Computed values

According to optB86b-vdW, GeRu₂V [Fm3̄m] has a formation energy of -0.34 eV/atom.
At the G0W0 from HSE06 level, ClF₆Na₃Sn₂ [R3̄c] (geometry: r2SCAN) shows a computed band gap of 5.98 eV. As measured, it has an optical gap of 3.88 eV (UV-vis-NIR diffuse reflectance edge).